Measurements on Si (crystalline silicon, Fd-3m) find a smallest direct gap of 3.35 eV (E0' transition). Within HSE06, hexagonal diamond elemental silicon (P6₃/mmc, hexagonal) is found to have a calculated minimum vertical band gap of 1.736 eV. tetragonal GaCdZnLiSe₄ (I4̄, tetragonal) (biaxially strained by +1.5% in the (110) plane) was studied in HSE06, where its calculated minimum vertical band gap equals 2.396 eV, its direction-averaged hole mass m_h (harmonic mean) equals 0.421 mₑ, its energy relative to the unstrained structure equals 2.843 meV atom⁻¹ and its avg. in-plane stress (+ = tension) equals 1.218 GPa. In experiments on C (diamond, Fd-3m), the hole mass is 1.1 m_e (single crystal, effective mass from Hall data, natural p-type, Hall measurements). In experiments on unstrained C (diamond, Fd-3m), the smallest direct gap is 7.4 eV (298 K). Within HSE06, monoclinic C (carbon) (C2/m, monoclinic) (uniaxial strain ε = -1% along [100]) is found to have a calculated minimum vertical band gap of 5.776 eV and a direction-averaged hole mass m_h (harmonic mean) of 0.484 mₑ. tetragonal ScAgTe₂ (I4̄2d, tetragonal) was studied in r²SCAN, where its calculated minimum vertical band gap equals 1.858 eV. C14H16Sb2S6 (P-1) (at 4 GPa) was studied in HSEsol, where its calculated minimum vertical band gap equals 0.992 eV. Within HSE06+D3(BJ), AlGeTe3 (P-31m) is found to have a calculated minimum vertical band gap of 1.768 eV. C6H3F5O3Se (P-1) (at 1.5 GPa) was studied in DD-r²SCANH, where its calculated minimum vertical band gap equals 6.441 eV. monoclinic C₄H₉AsO₄S (Pc, monoclinic) was studied in HSE06+D3, where its calculated minimum vertical band gap equals 5.373 eV. monoclinic Al₃In₂N₅ (C2/m, monoclinic) was studied in GW (G0W0 from r²SCAN), where its calculated minimum vertical band gap equals 3.402 eV. Within sX-LDA, monoclinic B₆As₅Sb (Pm, monoclinic) (biaxially strained by -2% in the (100) plane) is found to have a calculated minimum vertical band gap of 1.305 eV. Within HSE06, rhombohedral Al₃GaBP₅ (R3m, rhombohedral) (biaxially strained by +0.5% in the (101̄0) plane) is found to have a calculated minimum vertical band gap of 1.824 eV. Within r²SCAN+rVV10, trigonal Mo₂W₂SeTe₇ (P3m1, trigonal) (uniaxial strain ε = -1% along [11̄00]) is found to have a calculated minimum vertical band gap of 0.601 eV. monoclinic Sc₂In₃N₅ (C2/m, monoclinic) was studied in HSE06, where its calculated minimum vertical band gap equals 2.847 eV. Within DD-RSH-CAM, tetragonal MgCaGe₂P₄ (I4̄, tetragonal) (with the lattice vectors of CaMgSi₂P₄) is found to have a calculated minimum vertical band gap of 1.412 eV. rhombohedral NbAu₃S₃Se (R3m, rhombohedral) was studied in TASK, where its calculated minimum vertical band gap equals 1.903 eV. Within HSE06, monoclinic PtSn₂Se₆ (C2/m, monoclinic) (biaxially strained by -2% in the (001) plane) is found to have a calculated minimum vertical band gap of 1.559 eV. Within BLYP, monoclinic SnTl₂SeTe (P2₁/m, monoclinic) (with the lattice vectors of K₂SnSeTe) is found to have a calculated minimum vertical band gap of 0.639 eV. orthorhombic ZrCa₅BaO₈ (Immm, orthorhombic) (with the lattice vectors of BaSr₅ZrO₈) was studied in PBEsol, where its calculated minimum vertical band gap equals 3.251 eV. monoclinic NbCa₂N₃ (C2/c, monoclinic) was studied in B1WC, where its calculated minimum vertical band gap equals 3.544 eV. In the lab, unstrained LiO (P63/mmc) shows an optical gap of 3.0 eV (powder, 295 K, UV/Vis diffuse reflectance). hexagonal dilithium peroxide (uniaxial strain ε = -0.75% along [11̄00]) was studied in HSE06, where its calculated minimum vertical band gap equals 4.614 eV, its median photon energy hν for optical transitions equals 12.89 eV, its energy relative to the unstrained structure equals 0.262 meV atom⁻¹ and its uniaxial stress (+ tensile, − compressive) equals -1.185 GPa. orthorhombic NiLa₄O₈ (Cmmm, orthorhombic) (+4.5% shear, axes [010] and [001]) was studied in HSE06, where its calculated minimum vertical band gap equals 2.323 eV. Within PBEsol, orthorhombic Mg₅TeSe₄ (Immm, orthorhombic) is found to have a calculated minimum vertical band gap of 0.891 eV. Ag2SnWO6 (R3) was studied in M06-HF, where its calculated minimum vertical band gap equals 10.03 eV. Within HSE06, NaTaF6 (P42/mcm) is found to have a calculated minimum vertical band gap of 8.488 eV and a direction-averaged hole mass m_h (harmonic mean) of 4.877 mₑ. Within HSE06, cubic K₂SnBr₆ (potassium hexabromostannate(IV)) (Fm3̄m, cubic) (with the lattice vectors of K₂SnCl₆) is found to have a calculated minimum vertical band gap of 1.835 eV. Within RS-DDH, monoclinic C₆H₁₀Se₆ (C2, monoclinic) (at p = 6 GPa) is found to have a calculated minimum vertical band gap of 1.839 eV. tetragonal Rh₂ScLuTe₂ (P4̄m2, tetragonal) was studied in HSE06, where its calculated minimum vertical band gap equals 0.528 eV. When InSe (P63/mmc) is measured, the band gap is 1.34 eV (12 K, photoluminescence). β-indium(II) selenide was studied in PBEsol0, where its calculated minimum vertical band gap equals 1.659 eV. Within r²SCAN+D4, monoclinic ZnMg₄SeTe₄ (Cm, monoclinic) (biaxially strained by +1.5% in the (001) plane) is found to have a calculated minimum vertical band gap of 2.547 eV. AlB3As4 (R3m) (+3% uniaxial strain along [1-100], other dimensions held) was studied in HSE12, where its calculated minimum vertical band gap equals 1.643 eV. orthorhombic TlSnAgS₃ (Cmcm, orthorhombic) (biaxially strained by -1.6% in the (001) plane) was studied in HSE06, where its calculated minimum vertical band gap equals 1.094 eV and its median photon energy hν for optical transitions equals 4.130 eV. Within HSE06, palmierite-type Nb₂Ba₃O₈ (at p = 4.5 GPa) is found to have a calculated minimum vertical band gap of 6.463 eV.